Crystal	Symmetry	Case	experiment	Method	Volume [Å³ per atom]
C$_4$Cl$_4$S$_3$	P$\bar{1}$	under 4.5 GPa	C4Cl4S3 (P-1) at ambient pressure: volume = 21.18 Å³/atom (180 K, diffraction)	SevenNet-l3i5+D3(BJ) (machine-learned potential)	16
Sr2Cu3O5	Cmmm	-	-	DFT-HSE06	13